DFT results

DFT-r2SCAN gives a neutral hydrogen-site vacancy (VH) (1-fold site) in KCuH<sub>3</sub> (space group I4/mcm) (vs. pure elements, 30 atoms/cell) a defect formation energy of 0.31 eV.
PBE+D3(BJ) gives a neutral rubidium self-interstitial (Rb<sub>i</sub>) in RbLuOS (space group R3m) (simulation box of 28 atoms) a calculated widest band gap in the vicinity of the Fermi level of 2.011 eV and a calculated electronic gap between occupied and empty levels of 0.000 eV.
HSE06@PBE gives a sheet of Al2TeSe (space group R3m) (4 layers) (remark: doubtful) a VBM depth below vacuum of 5.61 eV.
rev-vdW-DF2 gives a nanosheet of Ni<sub>2</sub>Cl<sub>3</sub>Br (space group C2/m) (layer count 1) a mean nearest-neighbour distance of 2.408 Å, a thickness t measured between outermost atomic centres of 3.027 Å and a lattice constant a of 6.979 Å.
PET-OMat-S (machine-learned potential) gives PtCuAl2 (space group P4/mmm) a ΔE<sub>f</sub> of -0.60 eV/atom.
DFT-PBE predicts that the (100) surface plane of W<sub>3</sub>Mo<sub>2</sub> (space group C2/m) (t<sub>film</sub> = 19.5 Å) has a γ<sub>surf</sub> of 3.36 J/m^2.
DFT-PBE gives the (0001) surface plane of LiZn<sub>3</sub> (space group P6<sub>3</sub>/mmc) (t<sub>film</sub> = 8.7 Å) a vacuum work function of 4.11 eV.
DFT-PBEsol gives a neutral O vacancy in rutile CrO2 (space group P42/mnm) (24-atom cell) a density of electronic states g(E) within roughly 0.4 eV on either side of the Fermi level of 0.359 states/eV per atom, a spin polarization near E<sub>F</sub> of 95.22 %, a net spin magnetic moment per cell of 18 μB and a highest spin magnetic moment among all atomic sites of 1.807 μB.
SevenNet-l3i5 (machine-learned potential) gives TiIrO<sub>4</sub> (space group Cmmm) a bulk modulus of 233 GPa.
PBE+rVV10L predicts that a neutral sulfur self-interstitial (S<sub>i</sub>) in Hf<sub>9</sub>W<sub>4</sub>S (space group P6<sub>3</sub>/mmc) (simulation box of 28 atoms) has a density of electronic states g(E) within roughly 0.4 eV on either side of the Fermi level of 0.783 states/eV per atom.
DFT-r2SCAN predicts that In<sub>2</sub>GaAl<sub>2</sub>P<sub>5</sub> (space group Cm) has a lattice constant a of 6.908 Å, a lattice parameter b of 3.988 Å and a c lattice constant of 16.48 Å.
DFT-PBE predicts that AlTiPr2O6 (space group R-3, No. 148) has a ΔE<sub>f</sub> of -3.25 eV/atom.
AM05 predicts that Cd substituting for Al in rhombohedral LaAlO3 (space group R-3c) (1 in 8) has a net spin magnetic moment per cell of 0.998 μB and a highest spin magnetic moment among all atomic sites of 0.106 μB.
DFT-PBE gives a nitrogen dopant on an oxygen site (NO) (site 4 of 8) in HfZrTi<sub>2</sub>O<sub>8</sub> (space group Pmm2) (sublattice concentration 1/16) an energy of substitution of 5.63 eV.
DFT-PBE gives the (001) surface plane of open-framework silicon (Si24) (12.8 Å thick hydrogen-passivated film) a z<sub>max</sub> − z<sub>min</sub> of the non-H nuclei in the slab of 10.33 Å and a d<sub>min</sub> (non-H atoms only) of 2.349 Å.
PBE+D3(BJ) predicts that a nanosheet of SnSSe (space group P2/m) (3-layer slab) has a cleavage energy E<sub>cl</sub> of 0.35 J/m^2.
DFT-PBEsol predicts that the (11-20) surface of MgCd2Zn2Te5 (space group R3m) (4.5 Å film) has a VBM depth below vacuum of 5.49 eV.
DFT-PBEsol gives hexagonal germanium dioxide a lattice constant a of 4.988 Å, a c lattice constant of 5.691 Å, a crystallographic density D<sub>x</sub> of 4.251 g cm⁻³, a mean nearest-neighbour distance of 1.752 Å and a minimum interatomic distance of 1.752 Å. In the lab, GeO2 (P3121) shows a = 4.972, c = 5.648 Å (quartz type) and a density of 4.25 g/cm³ (hexagonal, 298 K).
DFT-PBEsol gives the (11-20) surface plane of La<sub>2</sub>SbBi (space group R-3m) (t<sub>film</sub> = 4.6 Å) a γ<sub>surf</sub> of 0.88 J/m^2.
MACE-MPA-0 (machine-learned potential) predicts that MgHfZrO5 (space group Amm2) has a bulk modulus of 129 GPa.
DFT (LDA) gives Pb (space group Fm-3m) (remark: doubtful) a density of electronic states g(E) within roughly 0.4 eV on either side of the Fermi level of 0.566 states/eV per atom.
DFT-PBE gives the (11-20) surface plane of InAlBi<sub>2</sub> (space group R-3m) (t<sub>film</sub> = 8.5 Å) a mean nearest-neighbour distance of 2.963 Å, a slab thickness between the outermost nuclei of 7.289 Å and a minimum interatomic distance of 2.886 Å.
PET-MAD-S 1.6 (machine-learned potential) gives Y<sub>4</sub>P<sub>2</sub>Se<sub>2</sub>S (space group P-42m) an aggregate shear-wave velocity V<sub>S</sub> of 1.640 km/s and a Debye temperature derived from elastic moduli of 176.0 K.
PBEsol+D3 gives Rb<sub>12</sub>IClBr<sub>10</sub> (space group C2/m) (remark: doubtful) a m<sub>h</sub>* (harmonic average over directions) of 1.258 m₀.
PET-MAD-S 1.6 (machine-learned potential) predicts that the (010) surface of FeB-type LaSi (space group Pnma) (6.0 Å film) has a γ<sub>surf</sub> of 1.01 J/m^2.
PBE+D3(BJ) gives the (10-10) surface plane of wurtzite boron phosphide (t<sub>film</sub> = 11.0 Å) a calculated lowest direct bandgap of 1.498 eV. Measurements on BP (F-43m) find a smallest direct gap of 4.25 eV (film, photo- and electroreflectance).
DFT-PBE predicts that Ta<sub>3</sub>WMo<sub>2</sub> (space group Amm2) has a density of electronic states g(E) within roughly 0.4 eV on either side of the Fermi level of 0.696 states/eV per atom.
DFT-r2SCAN predicts that Ti substituting for W in WGe2 (space group Immm) (under +0.8% of biaxial strain in the (100) plane, 1 in 9) (remark: doubtful: it includes the strain energy of another functional's geometry) has an energy of substitution of -1.49 eV.
PBE+D3(BJ) predicts that Pt<sub>2</sub>S<sub>2</sub>SeTe (space group P3m1) has a density of electronic states g(E) within roughly 0.2 eV on either side of the Fermi level of 0.265 states/eV per atom.
DFT-PBE gives a neutral lithium-site vacancy (VLi) (site 1 of 2) in Li<sub>2</sub>CuS<sub>2</sub> (space group P-4m2) (-1.5% biaxial strain in the (001) plane of the ordered structure, 30-atom supercell, referenced to the pure elements) a defect formation energy of 3.03 eV.
revPBE+D3(BJ) predicts that neutral antisite phosphorus on the gold sublattice (PAu) in InAuAl<sub>2</sub>P<sub>4</sub> (space group Pmm2) (simulation box of 32 atoms) has a density of electronic states g(E) within roughly 0.4 eV on either side of the Fermi level of 0.249 states/eV per atom.
DFT (LDA) predicts that the (110) surface plane of TiMo<sub>4</sub> (space group I4/m) (t<sub>film</sub> = 15.0 Å) (remark: doubtful: it includes the strain energy of another functional's geometry) has a γ<sub>surf</sub> of 3.70 J/m^2.